Calculated properties

When Cr6MoO12 (R-3) is calculated with PBE+U, the atomic volume is 10.5 Å³/atom.

We ran LAK on a sheet of Zr2TiS3Se3 and found that its VBM depth below vacuum is 6.22 eV.

When GeHfO3 (Pm-3m) is calculated with SevenNet-l3i5 (machine-learned potential), the atomic volume is 13.7 Å³/atom.

When ordered RbBr0.75Cl0.25 (Im-3m) is calculated with DFT-PBEsol, the atomic volume is 32.8 Å³/atom.

We ran DFT-PBEsol on VZr (Pm-3m) (uniaxial strain ∥ [001]: +2.4%) and found that its magnetic moment per atom is 0.00 μB per atom.

When PbSnO2 (Pma2) (biaxially strained by +1% in the (001) plane) is calculated with PBE0@PBE (remark: doubtful: the k-points may have missed a band edge, or a crossing of bands), the theoretical minimum direct band gap is 3.464 eV.

We ran PBE+D3(BJ) on MgBr2 (P-3m1) (using the MgCl2 cell parameters) (remark: without LO-TO splitting) and found that its highest Γ-point phonon frequency is 346 cm-1.

We ran RPBE on Sr2Ti2Sb2OF2 (I4/mmm) (+1.5% biaxial strain in the (001) plane) and found that its atomic volume is 21.2 Å³/atom.

We ran revTPSS on VMoN2 (P-6m2) (using the NbMoN2 cell parameters) and found that its mean density of states in a window of roughly ±0.2 eV centred on EF is 0.703 states/eV per atom.

When wurtzite InP (P63mc) is calculated with Vashishta (force field), the bulk elastic modulus is 68 GPa. In experiments on InP (F-43m), the bulk modulus is 71 GPa (from measured elastic constants).

We ran RPBE on In2GaAlO6 (R3) and found that its atomic volume is 11.5 Å³/atom.

We ran DFT-PBEsol on Si3As4 (P31c) (biaxially strained by -3.6% in the (0001) plane) and found that its lattice constant a is 9.679 Å, its cell parameter along the c axis is 7.427 Å, its density is 4.232 g/cm3, its mean nearest-neighbour distance is 2.350 Å, its smallest first-neighbour distance of arsenic is 2.340 Å and its largest As–ligand distance in the first coordination shell is 2.428 Å.

When ZrGeSi2O8 (Pm) is calculated with rigid-ion Morse (force field), the lowest Γ-point phonon frequency excluding acoustic modes (imaginary reported as negative) is -161.4 cm-1.

When B1 CsBr (at a pressure of 1 GPa) is calculated with DFT-PBEsol, the theoretical minimum direct band gap is 4.499 eV. As measured, CsBr (Pm-3m) at ambient pressure has a band gap of 7.3 eV.

We ran DFT-PBEsol on In4GaAs2P3 (I-4m2) and found that its atomic volume is 25.8 Å³/atom.

We ran PET-OMat-S (machine-learned potential) on BaMnSb2 (I4/mmm) (biaxially strained by +0.5% in the (001) plane) and found that its energy difference ΔE with respect to the unstrained lattice is 0.209 meV atom⁻¹ and its average in-plane stress (tensile positive) is 0.220 GPa.